Calculated properties

orthorhombic GeF2 (space group P2_12_12_1, No. 19) | rev-vdW-DF2 | volume: 15.7 Å³ per atom; vs experimental value: volume = 16.73 Å³/atom (diffraction)
tetragonal CrTiCa2O6 (space group P4/mmm, No. 123) | SevenNet-0 (machine-learned potential) | volume: 11.4 Å³ per atom
MgZn2O3 (space group P3m1), +1.5% biaxial strain in the (10-10) plane | PET-OMat-S+D3(BJ) (machine-learned potential) | energy relative to the unstrained cell: 3.042 meV/atom | mean in-plane stress, positive in tension: 2.709 GPa
rhombohedral ZrMnO3 (space group R3c, No. 161), biaxially strained by -1% in the (0001) plane | r²SCAN | magnetic moment: 0.00 μB per atom